First-principles data

Crystal  Space group  System  observed  Functional  Remark  Result
orthorhombic ordered Mg0.5Cd0.5S0.75Se0.25  Cmmm  (010) in-plane biaxial strain of +1%  -  PET-OMAD-S (machine-learned potential)  -  lowest optical phonon at the zone centre (negative if imaginary) 50.76 cm⁻¹
trigonal ordered Hf1.5Ti0.5NbN3  P-3m1  -  -  PET-OMat-S (machine-learned potential)  -  lowest optical phonon at the zone centre (negative if imaginary) 71.95 cm⁻¹
monoclinic TeSi3O8  C2  -  -  PBEsol  -  calculated smallest direct gap 3.886 eV
rhombohedral Sr2BN2Br  R-3m  (0001) in-plane biaxial strain of -2%  -  r2SCANh  -  calculated band gap 3.74 eV
Ta2Mo2O11  R-3m  -  -  r2SCAN+D3(BJ)-ATM  doubtful: it includes the strain energy of another functional's geometry  formation energy -2.56 eV/atom
tetragonal Be3MgO4  I-42m  -  -  r²SCAN  -  calculated band gap 6.70 eV
cubic Hg2Ta2O7  Fd-3m  -  -  PBEsol  -  Poisson's ratio (Hill average) 0.303; longitudinal speed of sound in a polycrystal 5.176 km/s; transverse speed of sound in a polycrystal 2.751 km/s; elastic Debye temperature 388.4 K
Co2NiSi6  P-3m1  at 4 GPa  -  PBEsol  -  volume 12.3 Å³/atom
trigonal ordered HfS0.5Se1.5  P3m1  (0001) in-plane biaxial strain of -1%  unstrained HfS0.5Se1.5 (alloy, P-3m1): band gap = 1.35 eV (300 K, optical absorption edge)  GW (G0W0@PBE)  -  calculated smallest direct gap 2.007 eV
tetragonal Th2Ag  I4/mcm  -  volume = 28.06 Å³/atom (diffraction)  r²SCAN  -  volume 28.0 Å³/atom
CuAu-I Ga0.5Al0.5As  -  +2% equibiaxial strain in (001), other strain components zero  -  GFN1-xTB (tight binding)  without LO-TO splitting  highest zone-center phonon 306 cm-1
alpha-cristobalite SiO2  P41212  -  SiO2 (P42/mnm): optical gap = 8.75 eV (single crystal, 290 K, optical absorption threshold)  GW (G0W0@PBE)  -  calculated smallest direct gap 8.729 eV
LaIr3Si2  P6/mmm  at 7.5 GPa  -  PET-MAD-S 1.6 (machine-learned potential)  -  volume 16.2 Å³/atom
hexagonal SrHfO3  P63/mmc  -  -  AM05  -  hole mass (harmonic mean over directions) 1.596 m_e
orthorhombic GeSiCSn  Pmm2  under 10 GPa pressure  -  PBEsol  -  volume 16.3 Å³/atom
γ-CuBr  F-43m  -1% uniaxial strain along [111]  -  GFN1-xTB (tight binding)  -  lowest optical phonon at the zone centre (negative if imaginary) 168.9 cm⁻¹